DFT results

Calculations on Co substituting for Ni in MnFeNi6 (Fm-3m) (1 in 24) with DFT (PBEsol) yield a unit-cell parameter a of 7.000 Å, an average nearest-neighbor distance at the 12-coordinate dopant site of 2.471 Å and a change in average atomic volume of -0.060 %.
With DFT (PBEsol), we obtain for rocksalt HoN a unit-cell parameter a of 4.780 Å, a crystal density of 10.88 g cm⁻³, a mean NN distance of 2.390 Å and a smallest interatomic separation of 2.390 Å. Experiment gives it a = 4.87 Å (powder) and a density of 10.19 g/cm³ (X-ray density).
Calculations on C substituting for N in Ge3N4 (I-43d) (1 in 16) with DFT (PBE) yield a unit-cell parameter a of 6.922 Å, an average nearest-neighbor distance at the 3-coordinate dopant site of 1.926 Å and a change in average atomic volume of 1.074 %.
Calculations on antimony replacing germanium (SbGe) in Ti4Si3Ge (Fmmm, #69) (substituted fraction x = 1/4) with r2SCAN meta-GGA yield a unit-cell parameter a of 7.278 Å, a cell parameter along the b axis of 7.563 Å, a unit-cell edge length c of 8.838 Å, an average nearest-neighbor distance at the 12-coordinate dopant site of 2.876 Å and a change in average atomic volume of 2.693 %.
With DFT (PBE), we obtain for oxygen replacing nitrogen (ON) (next to 2 In, 2 Sc and 2 Y) in Y2ScInN4 (Pmmm, #47) (substituted fraction x = 1/16) a unit-cell parameter a of 3.396 Å, a cell parameter along the b axis of 4.717 Å, a unit-cell edge length c of 6.847 Å, an average nearest-neighbor distance at the 6-coordinate dopant site of 2.485 Å and a change in average atomic volume of 0.840 %.
Calculations on bismuth replacing tin (BiSn) in Ba2TiSnO6 (Fm-3m, #225) (substituted fraction x = 1/4) with r2SCAN meta-GGA yield a unit-cell parameter a of 8.193 Å, an average nearest-neighbor distance at the 6-coordinate dopant site of 2.179 Å and a change in average atomic volume of 2.296 %.
With rev-vdW-DF2, we obtain for GeSb2SeTe3 (R3m, #160) a unit-cell parameter a of 4.219 Å, a unit-cell edge length c of 40.44 Å, a crystal density of 6.217 g cm⁻³, a mean NN distance of 2.944 Å and a mean spacing of neighbouring layers of 13.48 Å.
Calculations on Nb substituting for Sn in TiSnS4 (P2/m) (1 in 4) with PBE+D3(BJ) yield a unit-cell parameter a of 5.604 Å, a cell parameter along the b axis of 3.525 Å, a unit-cell edge length c of 6.121 Å, an average nearest-neighbor distance at the 6-coordinate dopant site of 2.460 Å and a change in average atomic volume of -1.499 %.
Calculations on Ga substituting for Pb (site 1 of 2) in Pb2WMoO8 (C2) (1 in 4) with DFT (PBE) yield a unit-cell parameter a of 7.623 Å, a cell parameter along the b axis of 12.37 Å, a unit-cell edge length c of 5.425 Å, an average nearest-neighbor distance at the 8-coordinate dopant site of 2.714 Å and a change in average atomic volume of -0.800 %.
With r2SCAN meta-GGA, we obtain for Ga3Al3N5P (P3m1, #156) a unit-cell parameter a of 3.250 Å and a unit-cell edge length c of 16.07 Å.
With DFT (PBEsol), we obtain for ZrTiN2 (P-6m2, #187) a unit-cell parameter a of 3.046 Å, a unit-cell edge length c of 5.254 Å, a crystal density of 6.571 g cm⁻³, a mean NN distance of 2.175 Å and a smallest interatomic separation of 2.154 Å.
With DFT (PBEsol), we obtain for Hf2S (P6_3/mmc, #194) a unit-cell parameter a of 3.347 Å, a unit-cell edge length c of 11.69 Å, a crystal density of 11.39 g cm⁻³, a mean NN distance of 2.599 Å and a smallest interatomic separation of 2.599 Å. In experiments on it, a = 3.377, c = 11.851 Å (powder, X-ray diffraction) and the density is 11 g/cm³ (x-ray).
With DFT (PBEsol), we obtain for NaFeAs (P4/nmm, #129) a unit-cell parameter a of 3.868 Å and a unit-cell edge length c of 6.843 Å. As measured, it has a = 3.955, c = 7.052 Å (298 K, powder X-ray diffraction).
With DFT (PBE), we obtain for Ni4GeSi3 (R3, #146) a unit-cell parameter a of 6.436 Å and a unit-cell edge length c of 8.013 Å.
Calculations on rhenium replacing tungsten (Re_{W}) (site 1 of 2) in W2MoVS8 (Pmm2, #25) (substituted fraction x = 1/4) with PBE+D3(BJ) yield a unit-cell parameter a of 3.137 Å, a cell parameter along the b axis of 11.73 Å, a unit-cell edge length c of 5.439 Å, an average nearest-neighbor distance at the 6-coordinate dopant site of 2.395 Å and a change in average atomic volume of -2.049 %.
Calculations on Sn2GePb (P3m1, #156) with DFT (PBEsol) yield a unit-cell parameter a of 4.502 Å, a unit-cell edge length c of 7.522 Å, a crystal density of 6.506 g cm⁻³, a mean NN distance of 2.754 Å and a smallest interatomic separation of 2.719 Å.
Calculations on oxygen replacing nitrogen (ON) in HfZrCN (R3m, #160) (substituted fraction x = 1/7) with DFT (PBEsol) yield a unit-cell parameter a of 3.237 Å, a unit-cell edge length c of 15.94 Å, an average nearest-neighbor distance at the 6-coordinate dopant site of 2.350 Å and a change in average atomic volume of 0.103 %.
Calculations on Pd substituting for Pt in L12 PtNi3 (Pm-3m) (1 in 8) with DFT (PBE) yield a unit-cell parameter a of 3.652 Å, an average nearest-neighbor distance at the 12-coordinate dopant site of 2.585 Å and a change in average atomic volume of -0.097 %.
With DFT (PBE), we obtain for L12 Ni3Fe (Pm-3m, #221) a unit-cell parameter a of 3.544 Å. Experiment gives it a = 3.552 Å (ordered Cu3Au type).
With DFT (PBEsol), we obtain for SrTiO3 (P4/mmm, #123) (ε_biaxial = +1%, strain plane (001)) a unit-cell parameter a of 3.935 Å and a unit-cell edge length c of 3.869 Å.
Calculations on hexagonal H2CdO2 ((0001) biaxial strain ε∥ = +1%, ordered-cell indexing) with rev-vdW-DF2 yield a unit-cell parameter a of 3.578 Å and a unit-cell edge length c of 4.575 Å. In the lab, unstrained H2CdO2 (P-3m1) shows a = 3.496, c = 4.702 Å.
Calculations on IrPd2NiGe2 (P-4m2, #115) with DFT (PBE) yield a unit-cell parameter a of 3.729 Å and a unit-cell edge length c of 6.435 Å.
Calculations on TiNbRu4Al2 (R-3m) with DFT (PBEsol) yield a unit-cell parameter a of 4.298 Å, a unit-cell edge length c of 21.04 Å, a crystal density of 8.868 g cm⁻³, a mean NN distance of 2.610 Å and a smallest interatomic separation of 2.594 Å.
With r2SCAN meta-GGA, we obtain for Hf substituting for Sn (site 2 of 3) in SnWO5 (Cm) (1 in 6) a unit-cell parameter a of 12.52 Å, a cell parameter along the b axis of 7.133 Å, a unit-cell edge length c of 7.167 Å, an average nearest-neighbor distance at the 5-coordinate dopant site of 2.053 Å and a change in average atomic volume of -0.152 %.
With DFT (PBEsol), we obtain for copper replacing nickel (CuNi) in half-Heusler ZrNiSn (F-43m, #216) (x_Cu = 25%) a unit-cell parameter a of 6.091 Å, an average nearest-neighbor distance at the 8-coordinate dopant site of 2.664 Å and a change in average atomic volume of 1.046 %.
Calculations on manganese replacing rhenium (MnRe) in Re2C (P6_3/mmc, #194) (substituted fraction x = 1/16) with DFT (PBEsol) yield a unit-cell parameter a of 2.827 Å, a unit-cell edge length c of 9.792 Å, an average nearest-neighbor distance at the 3-coordinate dopant site of 2.068 Å and a change in average atomic volume of -1.270 %.
Calculations on aluminum replacing germanium (AlGe) (4-fold site) in Ge3Si3N8 (Imm2, #44) (substituted fraction x = 1/6) with r2SCAN meta-GGA yield a unit-cell parameter a of 5.643 Å, a cell parameter along the b axis of 5.634 Å, a unit-cell edge length c of 7.996 Å, an average nearest-neighbor distance at the 4-coordinate dopant site of 1.872 Å and a change in average atomic volume of 0.236 %.
Calculations on HfTi2NbN4 (C2/m, #12) with r2SCAN meta-GGA yield a unit-cell parameter a of 10.20 Å, a cell parameter along the b axis of 3.067 Å, a unit-cell edge length c of 5.392 Å and a β angle of the conventional unit cell of 100.3 °.
With DFT (PBE), we obtain for TaWN2 (Imm2, #44) a unit-cell parameter a of 2.922 Å, a cell parameter along the b axis of 5.772 Å, a unit-cell edge length c of 5.037 Å, a crystal density of 15.36 g cm⁻³, a mean NN distance of 2.205 Å and a smallest interatomic separation of 2.203 Å.
Calculations on Ta5NbN6 (Cm, #8) with DFT (PBE) yield a unit-cell parameter a of 10.46 Å, a cell parameter along the b axis of 5.847 Å and a unit-cell edge length c of 5.233 Å.
Calculations on ThCu2 (P6/mmm, #191) with r2SCAN meta-GGA yield a unit-cell parameter a of 4.364 Å and a unit-cell edge length c of 3.487 Å. Experimentally, it has a = 4.387, c = 3.472 Å (diffraction).
With DFT (PBEsol), we obtain for In2Ga3AlAs6 (P3m1) a unit-cell parameter a of 4.113 Å and a unit-cell edge length c of 20.19 Å.